Compound	Space group	Theory	Remark	Cell volume per atom [Å³ per atom]	experimental value
HfO2	C2/m	MACE-MPA-0 (machine-learned potential)	-	14.8	HfO2 (P21/c): volume 11.53 Å³/atom (diffraction)
TiNiCu	I4mm	MACE-MPA-0 (machine-learned potential)	-	13.1	-
AgCuAl2O4	P-6m2	SevenNet-l3i5 (machine-learned potential)	-	10.8	-
2H-TaS2	-	r2SCAN+D3(BJ)-ATM	-	19.8	volume 19.18 Å³/atom (diffraction)
PbCdTe2	R-3m	PBEsol	-	30.0	-
Ba2AlNbO6	P4/mmm	r2SCAN	-	12.9	-
CoAg	P-6m2	PET-OMat-S (machine-learned potential)	-	14.5	-
TiN	I4/mmm	PET-MAD-S 1.6 (machine-learned potential)	-	9.5	TiN (Fm-3m): volume 9.49 Å³/atom (diffraction)
AlIn3Ga2As6	P1	PBEsol	-	25.3	-
AlGaAs2	P4/mmm	PET-OMat-S (machine-learned potential)	-	19.1	-
SnBiSbTe4	R3m	rev-vdW-DF2	-	33.4	-
HfSnWGeO8	Imm2	SevenNet-l3i5 (machine-learned potential)	-	11.9	-
Hg2SeTe	P3m1	PBE	-	33.9	-
CsKTl2O2	P-1	vdW-DF2	-	29.5	-
Eu3Zn6As4P2	C2/m	PBEsol	-	20.1	-
SnGe3	R3m	LDA	-	25.4	-
α-quartz GeO2	-	PBE	-	14.4	volume 13.54 Å³/atom (298 K, diffraction)
SnGe3Se4	Pm	rev-vdW-DF2	-	24.4	-
Cu	Fm-3m	MACE-MPA-0 (machine-learned potential)	-	12.1	volume 11.58 Å³/atom (diffraction)
Mg3ZnO4	Pm-3m	WC	-	9.6	-
Cr	Im-3m	PBE	doubtful	11.5	volume 11.99 Å³/atom (diffraction)
Cs5Sr2Bi3	I4/mmm	PET-OMat-S+D3(BJ) (machine-learned potential)	-	50.3	-
tetragonal WO3	P4/ncc	PBE	-	14.2	volume 13.74 Å³/atom (diffraction)
cubic perovskite NaTaO3	-	SevenNet-0 (machine-learned potential)	-	12.6	volume 12.15 Å³/atom (diffraction)